| formula | space group | case | theory | remark | result | measured |
|---|---|---|---|---|---|---|
| cubic AlAu2Y | Fm-3m | - | mBEEF | - | theoretical band gap 0.0 eV | - |
| rhombohedral ZnPt3CaSr | R3m | - | r²SCAN+SOC | - | formation energy -0.9 eV/atom | - |
| tetragonal AgNaBeSiSe4 | I-4 | uniaxial [110] strain of -1.6% | r2SCAN | - | volume 23 Å³/atom | - |
| cubic AlLiCs2Cl6 | Fm-3m | - | LDA | doubtful: it includes the strain energy of another functional's geometry | formation energy -2.0 eV/atom | - |
| orthorhombic SnGe7 | Pmm2 | - | PBEsol | without LO-TO splitting | highest zone-center phonon 276 cm-1 | Ge0.875Sn0.125 (alloy, diamond cubic, biaxially strained, Fd-3m): highest zone-centre phonon = 295 cm⁻¹ (film, 125 K, Raman spectroscopy) |
| monoclinic CdZnSSe | Cm | - | HSE06 | - | mean distance from Cd to its 4 nearest neighbours 2.576 Å; mean distance from Zn to its 4 nearest neighbours 2.443 Å | - |
| Ni2In3 | P-3m1 | - | r2SCAN | - | lowest optical phonon at the zone centre (negative if imaginary) 112.2 cm⁻¹; resistivity from phonons at 300 K (in the basal plane) 6.321 μΩ cm; resistivity from phonons at 300 K (along c) 9.432 μΩ cm; electron-phonon coupling constant λ 0.158; electrons' mean free path at 300 K 22.06 nm | - |
| Pd3Si2 | P-3m1 | - | PBEsol | - | elastic constant C33 205.8 GPa; elastic constant C44 28.22 GPa; Drude plasma energy (mean over directions) 6.705 eV; Drude plasma energy (in the basal plane) 6.763 eV; Drude plasma energy (along c) 6.587 eV; resistivity times mean free path, ρλ (mean over directions) 8.106 10⁻¹⁶ Ω m² | - |
| orthorhombic AuPd2 | Immm | - | PBEsol | - | density of states within about 0.2 eV of the Fermi level 1.446 states/eV per atom; mean Fermi velocity 2.809 10⁵ m/s; Drude plasma energy (mean over directions) 6.283 eV; resistivity times mean free path, ρλ (mean over directions) 6.529 10⁻¹⁶ Ω m²; energy relative to the I4/mmm structure -3.98 meV/atom | - |
| orthorhombic Zn7CdSe2Te6 | Pmm2 | (010) plane strained biaxially by -1.6% | PBEsol | doubtful | mean electronic relative permittivity 8.809; long-wavelength refractive index (mean over directions) 2.968 | - |
| rhombohedral Ca2AsPS6 | R3 | (0001) plane strained biaxially by -0.5% | HSE06+D3 | - | lowest optical phonon at the zone centre (negative if imaginary) 39.06 cm⁻¹ | - |
| orthorhombic Zn4AuPtLa2 | Amm2 | - | PBEsol | - | volume 20 Å³/atom | - |
| monoclinic Cu2B2STe2Se | C2 | - | PBEsol | doubtful | static dielectric constant 12 | - |
| Sr4BaS5 | I4/mmm | - | HSE06 | - | bulk modulus 49 GPa | - |
| monoclinic In2RbKAs2O | Cm | - | r2SCAN | - | electron effective mass 0.17 m_e | - |
| Zr8LiPdAg2 | I4/mmm | - | r²SCAN+D3(BJ)-ATM | - | volume 21 Å³/atom | - |
| trigonal Zn2CsRbP2 | P-3m1 | - | r2SCAN | without LO-TO splitting | highest zone-center phonon 312 cm-1 | - |
| rock-salt aluminium nitride | - | under biaxial strain of +2.4% in the (001) plane, other dimensions fixed | HSE06 | - | theoretical smallest direct gap 6.491 eV | AlN (F-43m): smallest direct gap = 5.93 eV (film, spectroscopic ellipsometry) |
| PtIn2 | Fm-3m | +4.5% shear strain between [110] and [001] | r2SCAN | - | density of states within about 0.2 eV of the Fermi level 0.364 states/eV per atom; mean Fermi velocity 11.74 10⁵ m/s; energy relative to the unstrained cell 4.143 meV/atom; shear stress 1.420 GPa | - |
| orthorhombic BiZnCaSrAs | Cmc21 | - | HISS | - | volume 28 Å³/atom | - |
| tetragonal CuAg2Mg | I4/mmm | - | PET-OMAD-S (machine-learned potential) | - | volume 16 Å³/atom | - |
| orthorhombic Al2In2As3Sb | Amm2 | - | r2SCAN | - | electron effective mass 0.07 m_e | - |
| trigonal MgCd2S2Te | P3m1 | - | rSCAN | - | electron effective mass 0.16 m_e | - |
| orthorhombic MgCa2O3 | Immm | external pressure of 3 GPa | PBEsol | - | lowest optical phonon at the zone centre (negative if imaginary) 105.0 cm⁻¹; mean electronic relative permittivity 3.752; long-wavelength refractive index (mean over directions) 1.937 | - |